DFT results

Within DFT-PBEsol, RbTlIn2Cl4 [P2/m] (remark: without LO-TO splitting) is found to have a top zone-centre optical mode of 150 cm-1.
Ge3SeTe2 [P3m1] was studied in PET-OMat-S (machine-learned potential), where its arithmetic mean of the Voigt and Reuss shear moduli equals 17.16 GPa, its Young's modulus (Voigt–Reuss–Hill average) equals 43.20 GPa, its elastic stiffness constant C11 equals 73.20 GPa, its elastic stiffness constant C12 equals 22.15 GPa, its elastic stiffness constant C13 equals 20.93 GPa and its elastic stiffness constant C33 equals 27.37 GPa.
2-MnP4 [P-1] was studied in DFT-PBEsol, where its average volume per atom equals 14.2 Å3/atom. As measured, it has a volume of 14.61 Å³/atom (diffraction).
ordered ZnSe0.8Te0.2 [Imm2] was studied in TASK, where its directional harmonic mean hole mass ⟨1/mh*⟩⁻¹ equals 0.436 m_e.